Simulation summary

NbN (#225) by SevenNet-l3i5 (machine-learned potential) => energy relative to the P63/mmc structure 170.7 meV/atom
CdZn6Se2Te5 (#160) by MACE-MPA-0 (machine-learned potential) (remark: without LO-TO splitting) => highest zone-center phonon 211 cm⁻¹
In5PS4Cl2 (#38) by LAK => electron effective mass 0.93 electron masses
wurtzite GaAs (P63mc) by DFT (PBEsol) => volume 23.0 Å³ per atom; vs measured: GaAs (F-43m): volume = 22.59 Å³/atom (diffraction)
CdBi2O6 (#12) by DFT (PBEsol) (remark: doubtful) => density of states within about 0.2 eV of the Fermi level 0.060 states/eV per atom
ideal β-cristobalite SiO2 by HSE06 hybrid DFT => computed band gap 7.11 eV; vs measured: SiO2 (phase not stated): band gap = 9.0 eV (indirect)
2H-GaSb, -3% equibiaxial strain in (10-10), other strain components zero by DFT (PBEsol) => mean distance to the nearest neighbour 2.589 Å, shortest distance from Sb to its first shell of neighbours 2.589 Å, longest distance from Sb to its first shell of neighbours 2.602 Å
Cs2NaAuCl6 (#139), biaxially strained by +2.4% in the (110) plane by HSE06@PBE => computed smallest direct gap 2.332 eV
GaAl2Sb2As (#44) by PET-OMat-S (machine-learned potential) => shear modulus (Hill average) 31.04 GPa, Young's modulus (Hill average) 77.38 GPa, Poisson's ratio (Hill average) 0.246, Vickers hardness (empirical estimate) 4.687 GPa, longitudinal speed of sound in a polycrystal 4.588 km/s, transverse speed of sound in a polycrystal 2.662 km/s
RbKMnF4 (#107) by DFT (PBEsol) => volume 17.1 Å³ per atom
ZrTaNb2N4 (#187), uniaxially strained by +3% along [0001], zero transverse strain by PET-MAD-S 1.6 (machine-learned potential) => energy relative to the unstrained cell 16.16 meV/atom, uniaxial stress, positive in tension 15.77 GPa
V3W4N7 (#156), -1.6% [0001] uniaxial strain by PET-OMat-S (machine-learned potential) => volume 9.6 Å³ per atom
MoB2 (#194), external pressure of 4 GPa by PET-OMAD-S (machine-learned potential) => volume 8.9 Å³ per atom; vs measured: MoB2 (P6/mmm) at ambient pressure: volume = 8.14 Å³/atom (diffraction)
ordered Sc0.25Ga0.25Al0.5N (#6), biaxially strained by +1.5% in the (010) plane by revPBE => hole mass (harmonic mean over directions) 1.419 m_e
body-centered cubic Ag by RPBE => density of states within about 0.2 eV of the Fermi level 0.278 states/eV per atom, mean Fermi velocity 13.82 10⁵ m/s
ordered Cd0.5Zn0.5Te (#156) by r2SCAN meta-GGA => volume 31.8 Å³ per atom
NbGeSb (#129), +3% [110] uniaxial strain by DFT (PBEsol) => density of states within about 0.2 eV of the Fermi level 0.297 states/eV per atom, energy relative to the unstrained cell 12.62 meV/atom, uniaxial stress, positive in tension 6.943 GPa
LuBiTi2O6 (#123) by MACE-MPA-0 (machine-learned potential) => volume 11.9 Å³ per atom
HfSe2, nanosheet by HSE06 hybrid DFT => computed band gap 1.33 eV
BiNbSe4, nanosheet, uniaxially strained in-plane by +1.5%, normal to a shortest lattice vector by HSEsol => computed band gap 0.00 eV
wurtzite GaP (P63mc), -0.75% biaxial strain in the (0001) plane by HSE06@PBE => computed band gap 2.13 eV; vs measured: GaP (wurtzite, P63mc): band gap = 2.13 eV (nanostructure, 4 K)
PdNiGeSi (#6), external pressure of 9 GPa by DFT (PBEsol) => volume 13.2 Å³ per atom
ScGeSbTe4, nanosheet by HSE06 hybrid DFT (remark: doubtful: the step to a band edge, which was taken from another method's bands, may not hold here) => electron affinity 4.40 eV
LiRhIn2 (Fm-3m) by r2SCAN meta-GGA => bulk modulus 103 GPa